| crystal | symmetry | system | method | result | lab value |
|---|---|---|---|---|---|
| CaMgPd2Cu4Au2Bi2 | Cm | - | r2SCAN meta-GGA | net moment 0.00 μB/atom | - |
| Ag2GeTe3 | Cmc21 | - | r2SCANh | calculated least direct gap 0.77 eV; density 5.94 g/cm³; energy above competing phases -9 meV/atom | - |
| NF3(10-11) slab | #186 | - | r2SCAN meta-GGA | surface energy 0.03 J/m2 | - |
| half-Heusler MgAuSn | - | - | r2SCAN meta-GGA | volume 22.2 Å³/atom | volume 21.95 Å³/atom (diffraction) |
| ordered CaSn0.5Ge0.5O3 | #146 | - | r2SCAN meta-GGA | volume 12.4 Å³/atom | - |
| TaWSi4 | #129 | - | HSE06 hybrid DFT | calculated band gap 0.00 eV | - |
| Th4As5S3 | #99 | - | r2SCAN+rVV10 | width of the hyperbolic range of photon energy 0.88 eV; chroma C* 8; lightness L* 63; redness a* 4; yellowness b* -7; least plasma energy over polarisations 0.43 eV | - |
| Ba2Ca2Zn3As3F5 | #166 | - | r2SCAN meta-GGA | volume 19.7 Å³/atom | - |
| GeTe | P213 | no spin | r2SCAN meta-GGA | calculated least direct gap 0.54 eV | - |
| Cu5Zn4Al | #123 | - | r2SCAN meta-GGA | net moment 0.00 μB/atom | - |
| Mg2Hg | P4/nmm | (001) surface | r2SCAN meta-GGA | surface energy 0.65 J/m2 | - |
| Tl2GeS4 | C2/m | - | r2SCAN+rVV10 | energy of formation -0.40 eV/atom | - |
| MgTiNi2Bi2(110) slab | #122 | spin-restricted | r2SCAN meta-GGA | surface energy 1.21 J/m2 | - |
| LuB3O6 | #9 | - | r2SCAN meta-GGA | electronic permittivity 2.91; lowest optical vibration at Γ 66 cm⁻¹; highest vibration at Γ, with the longitudinal shift 1568 cm⁻¹ | - |
| Li3Lu4Mg3Ni4Bi7 | #146 | - | r2SCAN meta-GGA | volume 23.3 Å³/atom | - |
| Pd3CuZn5(10-10) slab | #162 | another cut of the same face | r2SCAN meta-GGA | work function 4.71 eV | - |
| LaPd4Au7Hg | #44 | - | r2SCAN meta-GGA | energy of formation -0.36 eV/atom | - |
| ZnIn2Ga2As4Te(010) slab | #8 | - | r2SCAN+rVV10 | surface energy 0.69 J/m2 | - |
| TiPdPb(100) slab | #216 | - | r2SCAN meta-GGA | surface energy 1.41 J/m2 | - |
| Mg11Zn(NO3)2(OH)14F8 | P1 | - | r2SCAN+rVV10 | bulk modulus 54 GPa | - |
| YCl3 | #167 | - | QSGW | calculated band gap 8.72 eV | - |
| YRhSi2 | #63 | - | r2SCAN+rVV10 | volume 17.5 Å³/atom | - |
| Ti4FeSb2 | #140 | - | r2SCAN meta-GGA | width of the hyperbolic range of photon energy 0.00 eV; chroma C* 4; lightness L* 78; redness a* 1; yellowness b* 4; least plasma energy over polarisations 0.83 eV | - |
| Ac2OTe4 | Amm2 | - | r2SCAN meta-GGA | width of the clear window above the lowest plasmon 0.00 eV; width of the hyperbolic range of photon energy 2.23 eV; chroma C* 46; lightness L* 81; redness a* -7; yellowness b* 45 | - |
| NaFeAlH6 | #149 | - | HSE06 hybrid DFT | calculated band gap 3.50 eV | - |
| Na4Cu2O3 | #63 | temperature: 300 | Boltzmann equation in PET-MAD, on a structure that the potential relaxed and DFT didn't | share of the lattice thermal conductivity that is tunnelling between modes at 300 K by the Boltzmann equation in a learned potential 9.99 %; share of the heat-carrying phonons' scattering that is by four-phonon collisions at 300 K by the Boltzmann equation in a learned potential 8.9 %; free path beyond which half of the heat is carried at 300 K by the Boltzmann equation in a learned potential 18.8 nm; lattice thermal conductivity along a at 300 K by the Boltzmann equation in a learned potential 3.58 W/(m K); lattice thermal conductivity along b at 300 K by the Boltzmann equation in a learned potential 4.24 W/(m K); lattice thermal conductivity along c at 300 K by the Boltzmann equation in a learned potential 3.27 W/(m K) | - |
| Li3MgHf12N16 | #12 | - | r2SCAN meta-GGA | least plasma energy over polarisations 1.59 eV; ratio of the second-greatest to the greatest of the three principal plasma energies 1; share of sunlight that a flat surface absorbs 44 %; transmittance of daylight through a film 10 nm thick 80 %; plasmonic quality −ε1/ε2 at 633 nm 1.06; reflectance at 633 nm 63 % | - |
| InS | #160 | - | r2SCAN+rVV10 | calculated least direct gap 1.19 eV | InS (β, orthorhombic): smallest direct gap 2.58 eV |
| CaGa2N2 | #187 | - | HSE06 with spin-orbit coupling where it matters, at 300 K | density-of-states mass of the holes in HSE06 1.12 mₑ | - |
| RbWSbO6 | #91 | - | HSE06 hybrid DFT | calculated least direct gap 4.13 eV | - |
| Pb2ScSbO6 | #146 | - | revTPSS | calculated band gap 2.89 eV | - |
| Tl3AsTe3(110) slab | #198 | - | r2SCAN+rVV10 | surface energy 0.34 J/m2 | - |